DFT results

| Compound | Symmetry | System | observed | Method | Remark | Result |
|---|---|---|---|---|---|---|
| CrSbS3 | - | atomically thin sheet, -1.2% biaxial strain in its plane | - | WC | - | density of states within about 0.2 eV of the Fermi energy 0.395 states/eV per atom; electron spin polarization in an energy window around EF 93.67 %; maximum local spin moment 3.124 Bohr magnetons; energy relative to the unstrained structure 1.382 meV per atom; mean in-plane 2D stress (positive = tensile) -0.857 N/m |
| intermetallic Ti2TaCo3 | Cm | - | - | r²SCAN | - | cell length a 11.31 Å; b lattice parameter 3.668 Å; c-axis lattice parameter 7.734 Å; ρ 9.392 g/cm^3; mean distance to the closest neighbouring atom 2.454 Å; conventional-cell β 91.27 degrees |
| HfSi5C5Sn | P3m1 | - | - | SevenNet-l3i5 (machine-learned potential) | - | C11 264.0 GPa; C12 103.9 GPa; C13 79.11 GPa; C33 320.7 GPa; C44 -395.4 GPa |
| Cs2YAsSe | P-6m2 | +0.8% uniaxial strain along [11-20] | - | GGA-PBE | - | energy relative to the unstrained structure 0.004 meV per atom; uniaxial tensile stress (negative in compression) 0.025 GPa |
| C14 TiFe2 | - | - | volume 12.89 Å³/atom (diffraction) | GGA-PBEsol | - | atomic volume 11.8 Å³ per atom |
| ZrTiO4 | C2/m | - | ZrTiO4 (alloy, Pbcn): highest zone-centre phonon 799 cm⁻¹ (Raman spectroscopy) | GGA-PBEsol | without LO-TO splitting | highest phonon wavenumber at q = 0 (without LO–TO splitting) 839 cm⁻¹ |
| scandium nickel tin telluride Sc2Ni2SnTe | R3m | at 6 GPa | - | GGA-PBEsol | - | cell length a 4.211 Å; c-axis lattice parameter 20.61 Å; ρ 7.140 g/cm^3; mean distance to the closest neighbouring atom 2.545 Å; min. Ni–1NN distance 2.510 Å; maximum distance from Ni to its first-shell neighbors 2.623 Å |
| Hf2Zr2CN3 | Imm2 | +2% biaxial strain in the (010) plane | - | GGA-PBEsol | - | maximum distance from C to its first-shell neighbors 2.319 Å; (010) out-of-plane strain -0.688 % |
| CaCu5-type ThNi5 | - | -0.75% biaxial strain in the (0001) plane | unstrained ThNi5 (P6/mmm): a = 4.929, c = 3.999 Å (diffraction) | GGA-PBEsol | - | cell length a 4.834 Å; c-axis lattice parameter 3.957 Å; ρ 10.90 g/cm^3; mean distance to the closest neighbouring atom 2.481 Å; min. Th–1NN distance 2.791 Å; maximum distance from Th to its first-shell neighbors 3.123 Å |
| intermetallic NiTa2 | Fm-3m | +1.6% uniaxial strain along [001] | - | WC | - | density of states within about 0.2 eV of the Fermi energy 1.222 states/eV per atom |
| Cd4SSeTe2 | Pm | - | - | PET-OMat-S (machine-learned potential) | - | atomic volume 32.0 Å³ per atom |
| MgY4ScOs2 | R-3m | - | - | PET-OMat-S (machine-learned potential) | - | lowest zone-center optical phonon frequency (negative if imaginary) -59.96 cm⁻¹ |
| cubic SrTiO3 | Pm-3m | - | - | optB88-vdW | - | lowest zone-center optical phonon frequency (negative if imaginary) -73.27 cm⁻¹ |
| magnesium zinc oxide MgZn3O4 | P3m1 | -1.2% biaxial strain in the (0001) plane | - | rigid-ion Morse (force field) | - | energy relative to the unstrained structure 1.932 meV per atom; average in-plane stress (σxx + σyy)/2 (tensile > 0) -2.243 GPa |
| Pb2ZrRuO6 | P4/mmm | - | - | GGA-PBEsol | - | formation energy per atom -1.74 eV atom⁻¹ |
| MgSnSi2O7 | C2 | - | - | MACE-MPA-0 (machine-learned potential) | - | atomic volume 11.6 Å³ per atom |